orthorhombic Hf3CBi [Cmcm] by r2SCAN meta-GGA => formation energy per atom -0.59 eV atom⁻¹
orthorhombic Fe13Re3 [Amm2] by r2SCAN meta-GGA => formation energy per atom 0.05 eV atom⁻¹
cubic ZnCa7F16 [Fm-3m], spin polarization neglected by PBE0 => formation energy per atom -3.86 eV atom⁻¹
orthorhombic BiAsSe3 [Pnma] by HSE06+D3 => formation energy per atom -0.24 eV atom⁻¹
triclinic V7TaSr32N32 [P1] by r2SCAN meta-GGA => formation energy per atom -1.11 eV atom⁻¹
PbSnS2 [Pmc21] by vdW-DF3-opt2 => formation energy per atom -0.56 eV atom⁻¹
monoclinic BaS4O13 [C2/c] by PBE0 => formation energy per atom -1.55 eV atom⁻¹
CuSn2 [Fm-3m] by r²SCAN+rVV10 => formation energy per atom 0.06 eV atom⁻¹
orthorhombic Cu2SiSe2S [Imm2] by r²SCAN+rVV10 => formation energy per atom -0.38 eV atom⁻¹
Zn8Ga15RuO32 [R-3m] by r²SCANh => formation energy per atom -1.99 eV atom⁻¹
monoclinic SrSiN2 [P21/c] by HSE06 hybrid DFT => formation energy per atom -1.24 eV atom⁻¹
orthorhombic NbSi2 (niobium disilicide) [Cmcm] by r2SCAN meta-GGA => formation energy per atom -0.40 eV atom⁻¹; vs measured: NbSi2 (P6222): formation enthalpy = -138.2 kJ/mol
cubic Ti8N7 [Fm-3m] by r2SCAN meta-GGA => formation energy per atom -1.86 eV atom⁻¹
tetragonal BiSr15Ge16O48 [I4mm] by r2SCAN meta-GGA => formation energy per atom -2.37 eV atom⁻¹
Hf3Re2Ag [P4/mmm] by r2SCAN meta-GGA => formation energy per atom -0.30 eV atom⁻¹
orthorhombic FeScSi [Pnma] by DFT (PBEsol) => formation energy per atom -0.75 eV atom⁻¹
stannite-type InZn2CuSe4 by HSE06 hybrid DFT => formation energy per atom -0.73 eV atom⁻¹
orthorhombic PtNi2Si4 [Pnma] by r2SCAN meta-GGA => formation energy per atom -0.33 eV atom⁻¹
orthorhombic NiHfSb [Pnma] by r2SCAN meta-GGA => formation energy per atom -0.54 eV atom⁻¹
rhombohedral HfGe2Te4 [R-3m] by r²SCAN+rVV10 => formation energy per atom -0.43 eV atom⁻¹
orthorhombic Zn2SrO3 [Cmc21] by r2SCAN meta-GGA => formation energy per atom -2.07 eV atom⁻¹
cubic W6Ba24AsBrO48 [Fm-3m], spin polarization neglected by HSE06 hybrid DFT => formation energy per atom -2.44 eV atom⁻¹
SrBi2O6 [P-31m] by HSEsol => formation energy per atom -1.38 eV atom⁻¹
cubic HgBa [Pm-3m] by r2SCAN meta-GGA => formation energy per atom -0.59 eV atom⁻¹
orthorhombic RhZrSi [Pnma] by r2SCAN meta-GGA => formation energy per atom -1.16 eV atom⁻¹
cubic aluminum phosphide by HSE06 hybrid DFT => formation energy per atom -0.74 eV atom⁻¹; vs measured: formation enthalpy = -164.5 kJ/mol (298 K, relative to white phosphorus)
Co13Pt2 [P-1] by r2SCAN meta-GGA => formation energy per atom -0.02 eV atom⁻¹
orthorhombic Nb2TaB4 [Immm] by r2SCAN meta-GGA => formation energy per atom -0.82 eV atom⁻¹
tetragonal Ni2SrAs2 [I4/mmm] by r²SCAN+rVV10 => formation energy per atom -0.74 eV atom⁻¹
monoclinic CdAg2SiTe3Se [Cm] by r²SCAN+rVV10 => formation energy per atom -0.23 eV atom⁻¹
tetragonal Cu2TlTe2 [I4/mmm] by r²SCAN+rVV10 => formation energy per atom -0.18 eV atom⁻¹; vs measured: formation enthalpy = -92.1 kJ/mol (at 298 K, by electromotive force measurements)
PbEr2I2 [R-3m] by HSE06+D3 => formation energy per atom -1.17 eV atom⁻¹